Computed values

At the r2SCAN level, Sc₂InY₃N₆ (P-3m1) shows a theoretical VBM–CBM gap of 0.88 eV.

At the PBEsol level, CdAlSbS (R3m) shows a C33 of 100.7 GPa, a C44 of 19.78 GPa, a ν_VRH of 0.312, a longitudinal sound speed in the polycrystalline material of 4.363 km/s, a shear sound speed (polycrystalline) of 2.280 km/s and a ΘD (elastic) of 253.4 K.

At the M06-SX level, ordered CsSr₀.₅Ca₀.₅IBr₂ (I4/mmm) (on the lattice of Cs2SrMnI2Br4) shows a theoretical VBM–CBM gap of 5.42 eV.

According to PET-OMat-S (machine-learned potential), AuNiIn (F-43m) has a lowest zone-centre optic mode frequency (negative when imaginary) of 112.0 cm⁻¹.

At the OFR2 level, orthorhombic NiGe (Pnma) shows a cell volume per atom of 13.2 Å³/atom. In experiments on it, the volume is 13.40 Å³/atom (diffraction).

According to r2SCAN, Sr3BPO3 (P63/mmc) has a lowest zone-centre optic mode frequency (negative when imaginary) of 62.78 cm⁻¹, an average lattice thermal conductivity at room temperature of 3.028 W/mK, a κ_lat ⊥ c at room temperature of 3.137 W/mK, a c-axis κ_lat at room temperature of 2.810 W/mK and an average lattice thermal conductivity of the isotopically pure crystal at room temperature of 3.066 W/mK.

According to SevenNet-0+D3(BJ) (machine-learned potential), aluminum orthovanadate (AlVO₄) (Cmcm) has a lowest zone-centre optic mode frequency (negative when imaginary) of 159.4 cm⁻¹.

According to HSE06, LaReSi2 (Cmcm) (on the lattice of LaMnSi2) has a D(E) averaged from about 0.2 eV below to about 0.2 eV above EF of 0.356 states/eV per atom.